{"formula": "Ba2Pt", "sg": "P-3m1", "xc": "DFT (r2SCAN)", "intrinsic (phonon-limited) resistivity along the easy transport direction at room temperature [μΩ-cm]": 19.50, "ρ_max/ρ_min over crystal directions": 1.35, "ρph(77 K) from Ziman's formula with r2SCAN [μΩ-cm]": 4.93, "r2SCAN phonon-limited TCR at room temperature [% per K]": 0.339, "Drude relaxation time at room temperature (r2SCAN) [fs]": 33.9, "unscreened plasma frequency ωp from the r²SCAN functional [eV]": 2.60}
{"formula": "Ba2ZnMoO6", "sg": "P-3m1", "xc": "hybrid DFT (HSE06)", "average volume per atom [Å^3/atom]": 14.9}
{"formula": "tantalum dioxide fluoride", "sg": "Pmma", "xc": "r²SCAN, of the electrons alone, at long wavelengths", "optical birefringence": 0.370, "refr. index": 1.955}
{"formula": "NaPd2", "sg": "P6/mmm", "xc": "DFT (r2SCAN)", "density ρ [g/cm³]": 7.74, "energy relative to the most stable decomposition products [meV atom⁻¹]": 192, "atomization energy per atom [eV per atom]": 3.08, "DOS at EF [per eV per atom]": 0.66}
{"formula": "Na7Lu3Ti2O12", "sg": "P2", "xc": "hybrid DFT (HSE06)", "remark": "without LO-TO splitting", "highest-frequency Γ mode without LO–TO splitting [cm^-1]": 658}
{"formula": "CuZnSeBr", "sg": "Pmmn", "xc": "HSE06+D3", "calculated E_gap [eV]": 1.33}
{"formula": "BaNiPH", "sg": "P4/mmm", "xc": "DFT (r2SCAN)", "formation enthalpy [eV per atom]": -0.76}
{"formula": "Na2LiMg3Sb3", "sg": "P-6", "xc": "DFT (PBEsol)", "average volume per atom [Å^3/atom]": 25.6}
{"formula": "PbB2O2F4", "sg": "P1", "xc": "DFT (r2SCAN)", "magnetic moment per atom [μB/atom]": 0.00}
{"formula": "LiLu2Te3", "sg": "Immm", "xc": "isotropic Eliashberg theory in PBEsol", "isotropic Eliashberg Tc [K]": 0.0}
{"formula": "Na3BO3", "sg": "Cmc21", "xc": "DFT (r2SCAN)", "formation enthalpy [eV per atom]": -2.14}
{"formula": "CaSn2Sb2Te", "sg": "P4/nmm", "xc": "r²SCAN, from the optical spectrum", "Drude plasma frequency [eV]": 5.10}
{"formula": "Ca3Au5", "sg": "P-62m", "xc": "DFT (PBE)", "formation enthalpy [eV per atom]": -0.76}
{"formula": "Cs2TeS2", "sg": "Imm2", "xc": "r²SCAN+rVV10", "average volume per atom [Å^3/atom]": 35.0}
{"formula": "LiFeP", "sg": "P4/nmm", "xc": "r²SCAN+rVV10", "largest site-resolved magnetic moment [Bohr magnetons]": 2.32, "saturation magnetization [T]": 0.00, "absolute spin polarisation at the Fermi level [%]": 0.0, "energy advantage of parallel spin alignment over the best alternative arrangement [meV per magnetic atom]": -151}
{"formula": "Sr2GaGeN", "sg": "P21/m", "xc": "r²SCAN+rVV10", "density ρ [g/cm³]": 4.78, "energy relative to the most stable decomposition products [meV atom⁻¹]": -53, "atomization energy per atom [eV per atom]": 4.00}
{"formula": "Zr5Tl3Sb", "sg": "P63/mcm", "xc": "a learned potential, quasi-harmonic to first order, on a structure that the potential relaxed and DFT didn't", "αc (300 K, MLIP) [×10⁻⁶ K⁻¹]": 12.0}
{"formula": "calcium sulphate", "sg": "I222", "xc": "PBE0", "calculated direct gap Eg^dir [eV]": 8.51, "density ρ [g/cm³]": 2.66, "experiment": "CaSO4 (CaSO4 II (anhydrite), Cmcm): density 2.96 g/cm³"}
{"formula": "KSi4(SeH)3Se7", "sg": "R3", "xc": "r²SCAN+rVV10", "formation enthalpy [eV per atom]": -0.46}
{"formula": "In2TaCl6", "sg": "I4/mmm", "xc": "r²SCAN+rVV10", "largest site-resolved magnetic moment [Bohr magnetons]": 0.52, "saturation magnetization [T]": 0.00}
{"formula": "TiVP", "sg": "Pnma", "xc": "DFT (r2SCAN)", "average volume per atom [Å^3/atom]": 13.4}
{"formula": "ordered Na0.5Li0.5YO2", "sg": "C2", "xc": "DD-r²SCANH with spin-orbit coupling", "Eg^dir − Eg (DD-r2SCANH) [eV]": 0.00}
{"formula": "A15 Nb3Si", "xc": "DFT (r2SCAN)", "formation enthalpy [eV per atom]": -0.41}
{"formula": "CaBe2P2", "sg": "P-3m1", "xc": "DFT (r2SCAN)", "optical dielectric constant": 8.62}
{"formula": "YbTl3", "sg": "Pm-3m", "xc": "DFT (r2SCAN)", "density ρ [g/cm³]": 12.06, "energy relative to the most stable decomposition products [meV atom⁻¹]": -17, "atomization energy per atom [eV per atom]": 2.36, "DOS at EF [per eV per atom]": 0.65}
{"formula": "Zr(SeO3)F2", "sg": "Pnma", "xc": "DFT (r2SCAN)", "average volume per atom [Å^3/atom]": 17.3}
{"formula": "SrCo2Al9", "sg": "P6/mmm", "xc": "DFT (r2SCAN)", "intrinsic resistivity at 300 K [μΩ-cm]": 12.2}
{"formula": "LuPd2Si2", "sg": "I4/mmm", "xc": "DFT (r2SCAN)", "magnetic moment per atom [μB/atom]": 0.00}
{"formula": "lead metaborate", "sg": "R-3", "xc": "hybrid DFT (HSE06)", "calculated direct gap Eg^dir [eV]": 5.19, "calculated band gap with SOC [eV]": 4.33}
{"formula": "Na2MgH4", "sg": "Cmce", "xc": "r²SCAN+rVV10", "elastic shear modulus [GPa]": 24.5, "tensile modulus [GPa]": 58.8}
{"formula": "CaMgGe2O6", "sg": "C2/c", "xc": "DFT (r2SCAN)", "electron DOS mass [mₑ]": 0.41, "minimum directional electron effective mass [mₑ]": 0.39, "maximum directional electron effective mass [mₑ]": 0.44, "energy of the next band above the CBM at the same k-point, relative to the CBM [eV]": 2.04, "valence-band DOS effective mass [mₑ]": 4.16, "mh* along the lightest direction [mₑ]": 1.67}
{"formula": "delafossite LaCuO2", "sg": "R-3m", "xc": "r²SCAN, harmonic", "lowest zone-center optical phonon frequency from r2SCAN (imaginary modes shown as negative) [cm^-1]": 115, "highest optical phonon frequency at the Gamma point calculated with r2SCAN without LO/TO splitting [cm^-1]": 651, "ω_min at cell-doubling q-points (r2SCAN, negative if imaginary) [cm^-1]": 22, "max. imag. phonon freq. (r2SCAN, listed as negative, 0 if none) [cm^-1]": 0, "upper limit of the r2SCAN phonon spectrum [cm^-1]": 709, "⟨ωph⟩ (r2SCAN) [cm^-1]": 268, "experiment": "highest zone-centre phonon 652 cm⁻¹ (3-layer polytype, powder, Raman)"}